Computed values

| crystal | symmetry | system | theory | remark | result | expt. |
|---|---|---|---|---|---|---|
| ScBiSb₂Se₆ | - | nanosheet | PBEsol | - | theoretical direct band gap 1.367 eV | - |
| TiSiC₂ | R3m | uniaxially strained by -0.8% along [112̄0] | PBE | - | theoretical direct band gap 1.392 eV | - |
| rhombohedral BiFeO3 | R3c | -2.25% biaxial strain in the (0001) plane, other dimensions held | HSE06 | - | theoretical direct band gap 3.395 eV; highest spin moment of any atom 4.114 μ_B | unstrained BiFeO3 (R3c): ordered moment = 3.8 μB (for Fe, approximate) |
| orthorhombic LaYO₃ | Pnma | - | HSE06@PBE | - | theoretical direct band gap 7.075 eV | - |
| Sn₂Ge₃SiN₈ | Pm | +1% equibiaxial strain in (001) | PBE0@PBE | - | theoretical direct band gap 3.122 eV | - |
| GaAl₆NAs₆ | Cm | - | HSE06@PBE | - | theoretical direct band gap 1.380 eV | - |
| SnGeSiSe₆ | Cc | - | HSE06@PBE | - | theoretical direct band gap 2.095 eV | - |
| Ba₂Hf₂N₃Cl₃ | P4̄m2 | - | HSE06@PBE | - | theoretical direct band gap 1.455 eV | - |
| In₂GaAlO₆ | P6̄m2 | at 8 GPa | HSE06@PBE | - | theoretical direct band gap 4.391 eV | - |
| CdZn₂O₃ | Imm2 | - | PBEsol | doubtful: the gap is so narrow that the bands may be crossed or inverted | theoretical direct band gap 0.072 eV | - |
| InGa₂Al₃N₆ | Cm | - | RPBE | - | theoretical direct band gap 2.025 eV | - |
| rutile-type SiO₂ | - | - | LDA | - | theoretical direct band gap 5.816 eV | optical gap = 8.75 eV (single crystal, 290 K, optical absorption threshold) |